Computed values

formula & symmetry & case & theory & remark & result & experiment \\
\hline
ZnP3 & #166 & - & r2SCAN & - & DOS near E_F (about ±0.2 eV) 0.490 states/eV per atom & - \\
Pd3CoGeSi3 & #6 & under 8 GPa & PBE & - & DOS near E_F (about ±0.2 eV) 0.285 states/eV per atom & - \\
WTaSe2Te2 & #187 & - & LDA & - & DOS near E_F (about ±0.2 eV) 0.492 states/eV per atom & - \\
ReTiSe4 & #187 & under 1.5 GPa & PBE+D3(BJ) & - & DOS near E_F (about ±0.2 eV) 0.707 states/eV per atom; spin polarization near the Fermi level 22.98 %; max. atomic spin moment m_s 0.246 Bohr magnetons & - \\
ThCr2Si2-type Pd2SrSb2 & #139 & - & rev-vdW-DF2 & - & DOS near E_F (about ±0.2 eV) 0.374 states/eV per atom & - \\
Heusler TiCo2Sn & Fm-3m & - & LDA & doubtful & DOS near E_F (about ±0.2 eV) 0.772 states/eV per atom; spin polarization near the Fermi level -4.48 % & - \\
CuIrNi & #107 & under 3 GPa & vdW-DF-C09 & - & DOS near E_F (about ±0.2 eV) 1.311 states/eV per atom; ⟨v_F⟩ 2.665 10⁵ m/s & - \\
AlGaNi6 & #123 & under 1.5 GPa & r2SCAN & - & DOS near E_F (about ±0.2 eV) 0.576 states/eV per atom; spin polarization near the Fermi level -62.20 %; max. atomic spin moment m_s 0.335 Bohr magnetons & - \\
CoPdNiSi6 & Imm2 & - & WC & - & DOS near E_F (about ±0.2 eV) 0.171 states/eV per atom & - \\
Ti2P2As3I3 & #8 & uniaxially strained by -3% along [010] & PBE+D3(BJ) & - & DOS near E_F (about ±0.2 eV) 0.391 states/eV per atom; strain energy E_s 4.637 meV atom⁻¹; uniaxial stress (tension positive) -2.125 GPa & - \\
L12 FePt3 & Pm-3m & - & r2SCAN & not the ground state & DOS near E_F (about ±0.2 eV) 0.751 states/eV per atom; ⟨v_F⟩ 4.034 10⁵ m/s; spin polarization near the Fermi level -21.24 %; max. atomic spin moment m_s 3.576 Bohr magnetons & ordered moment = 3.3 μB (for Fe, neutron diffraction) \\
SnPdCu2 & #11 & -0.5% (001) biaxial strain & PBEsol & - & DOS near E_F (about ±0.2 eV) 0.355 states/eV per atom; strain energy E_s 0.410 meV atom⁻¹; mean in-plane normal stress in the tension-positive convention -0.856 GPa & - \\
hexagonal MoP & - & uniaxially strained by -0.8% along [0001] & r2SCAN & - & DOS near E_F (about ±0.2 eV) 0.389 states/eV per atom; ⟨v_F⟩ 6.189 10⁵ m/s; strain energy E_s 1.263 meV atom⁻¹; uniaxial stress (tension positive) -3.374 GPa & - \\
TiSi & Cmmm & +3% biaxial strain in the (001) plane & LDA & - & DOS near E_F (about ±0.2 eV) 0.577 states/eV per atom; strain energy E_s 16.48 meV atom⁻¹; mean in-plane normal stress in the tension-positive convention 6.106 GPa & - \\
Zr5C2N3 & R-3m & at 8 GPa & LDA & - & DOS near E_F (about ±0.2 eV) 0.237 states/eV per atom & - \\
SnGe & P3m1 & - & PBE & - & DOS near E_F (about ±0.2 eV) 0.107 states/eV per atom & - \\